DFT results

Compound & Space group & System & Method & Remark & Result & measured \\
\hline
wurtzite MgTe & - & uniaxially strained by +3% along [1-100] & DFT-LDA & - & direction-averaged hole mass mh (harmonic mean) 0.422 mₑ; uniaxial stress (tension positive) 1.117 GPa & - \\
Heusler TiFe2Sn & Fm-3m & -1% biaxial strain in the (001) plane & LAK & - & calculated minimum direct band gap 0.739 eV & - \\
Heusler MnNi2Ge & - & under 10 GPa & SCAN & - & net magnetization 1.05 μ_B/atom & - \\
NiZnInSb & P3m1 & (0001)-plane biaxial strain: +1.5% & GGA-PBE & - & cell volume per atom 20.2 Å³ per atom & - \\
Cs6NiCdO2 & P-6m2 & - & GGA-PBEsol & - & largest on-site spin moment 1.051 Bohr magnetons & - \\
ScPb2NbO6 & Pmm2 & +1.6% uniaxial strain along [010], other dimensions held & HSE03 & doubtful: the step to a band edge, which was taken from another method's bands, may not hold here & calculated energy band gap 3.28 eV & unstrained ScPb2NbO6 (alloy, Pm-3m): band gap = 3.2 eV (optical absorption edge) \\
PtPd3CuAl3 & P4mm & -1.2% biaxial strain in the (100) plane & GGA-PBE & - & cell volume per atom 14.3 Å³ per atom & - \\
GaAlNAs & P3m1 & at the lattice parameters of GaAlNP & GGA-PBE & doubtful: differences from other cells or methods may come from unequal k-meshes, smearings or other settings; without LO-TO splitting & ω_max(Γ) 696 cm^-1 & - \\